DFT results

La2NiO4 (space group I4/mmm), +5.4% shear strain between [100] and [001]; BEEF-vdW (remark: not the ground state); net magnetic moment μ: 0.18 μB per atom
Rh3IrAl4 (space group P4/mmm), +2% biaxial strain in the (110) plane; HSE06; V/N: 13.5 Å3/atom
LiAs3O8 (space group #12), under biaxial strain of +3% in the (001) plane; PBEsol; average electron effective mass: 0.50 m0
C7H8N4S (space group #4); evGW@r2SCAN; theoretical energy band gap: 5.53 eV
Fe5Co2Ni (space group #139), under biaxial strain of +1% in the (001) plane; r2SCAN; strain perpendicular to the (001) plane: -1.032 %
Mg3Cd2ZnS6 (space group #115); BEEF-vdW (remark: without LO-TO splitting); maximum zone-center phonon frequency (no LO-TO splitting): 392 cm⁻¹
MgIn2 (space group I4/mmm), +1.5% uniaxial strain along [110]; vdW-DF-cx; theoretical energy band gap: 0.00 eV
CsNaPdSe2 (space group #44); MACE-MPA-0 (machine-learned potential); formation enthalpy: -0.78 eV per atom
NbRh2 (space group #227); HSE06 (remark: without LO-TO splitting); maximum zone-center phonon frequency (no LO-TO splitting): 347 cm⁻¹
ordered ZnSi0.75Ge0.25O3 (space group #2), under 2.5 GPa pressure; PET-OMAD-S (machine-learned potential); V/N: 8.5 Å3/atom
Y2Ni2Al (space group #71); LDA; density of states within about 0.2 eV of the Fermi energy: 0.783 states/eV per atom
CoNi3Ag4 (space group #160); N12 (remark: doubtful: it includes the strain energy of another functional's geometry); formation enthalpy: 0.27 eV per atom
Na3Mn2BiO6 (space group #12), under 15 GPa pressure; PBE0-1/3; net magnetic moment μ: 0.00 μB per atom
Ba2CuWO6 (space group #139); r2SCAN; V/N: 13.5 Å3/atom [expt.: Ba2CuWO6 (I4/m): volume 13.37 Å³/atom (diffraction)]
C20H28Cl2O4 (space group #14); HSE06+D3(BJ); lowest optical-branch frequency at the BZ center (negative for an imaginary mode): 20.24 cm⁻¹
NbCu3 (space group #221); PBEsol (remark: doubtful); net magnetic moment μ: 0.24 μB per atom